Rb2PbCl6 (Fm-3m): theory against experiment

Formation energy: calculated: SevenNet-0 (machine-learned potential) -1.395 eV/atom; BLYP -1.479 eV/atom; PET-OMAD-S (machine-learned potential) -1.342 eV/atom; DFT (LDA) -1.644 eV/atom; DFT-r2SCAN -1.565 eV/atom; MACE-MPA-0 (machine-learned potential) -1.445 eV/atom; PET-MAD-S 1.6 (machine-learned potential) -1.585 eV/atom; r2SCAN+SOC -1.544 eV/atom; MS-B86bl -1.273 eV/atom; r2SCAN+U -1.549 eV/atom; PBEsol+D3(BJ) -1.497 eV/atom; HSEsol -1.421 eV/atom; DFT-PBEsol -1.355 eV/atom; PBEsol+SOC -1.35 eV/atom | experiment: -1293 kJ/mol, or -1.489 eV/atom (formation enthalpy, single crystal, 298 K)
Lattice constant a: calculated: DFT-PBEsol 10.19 Å; DFT-r2SCAN 10.27 Å | experiment: 10.22 Å (K2PtCl6 type (J1_1)); 10.195 Å (experimental value quoted from earlier work); 10.2 Å (K2PtCl6 type)
Volume: calculated: PET-MAD-S 1.6 (machine-learned potential) 30.24 Å³/atom; MACE-MPA-0 (machine-learned potential) 33.22 Å³/atom; SCAN 29.51 Å³/atom; BLYP 34.74 Å³/atom; r2SCAN+U 30.29 Å³/atom; r2SCAN+rVV10 28.88 Å³/atom; MS-B86bl 35.85 Å³/atom; HSEsol 29.67 Å³/atom; DFT-r2SCAN 30.11 Å³/atom; r2SCAN+SOC 30.26 Å³/atom; DFT-PBEsol 29.43 Å³/atom; PET-OMAD-S (machine-learned potential) 29.53 Å³/atom; DFT (LDA) 26.76 Å³/atom; SevenNet-0 (machine-learned potential) 32.7 Å³/atom | experiment: 29.43 Å³/atom (diffraction)